Calculated properties

HSE06 gives ordered Ta0.8Nb0.2Ir(110) surface (P4/mmm) (8.1 Å film) (remark: doubtful) a D(E) averaged from about 0.2 eV below to about 0.2 eV above E_F of 0.676 states/eV per atom.
HSE06 predicts that a Hg-on-Mg substitution (Hg_Mg) in Cu4La2MgSi3 (P-4m2) (1 in 4) has a D(E) averaged from about 0.4 eV below to about 0.4 eV above E_F of 0.346 states/eV per atom.
Experimentally, bulk SSn (orthorhombic layered, Pnma) has a smallest direct gap of 1.33 eV (single crystal, 300 K, spectroscopic ellipsometry). HSE06 gives SSn(001) surface (P212121) (13.9 Å film) a calculated lowest direct band-gap energy E_dir of 1.634 eV.
PBEsol gives a (100) film of Ni3Ge (about 9 Å thick, with Ru for the outermost Ni) a D(E) averaged from about 0.2 eV below to about 0.2 eV above E_F of 1.190 states/eV per atom.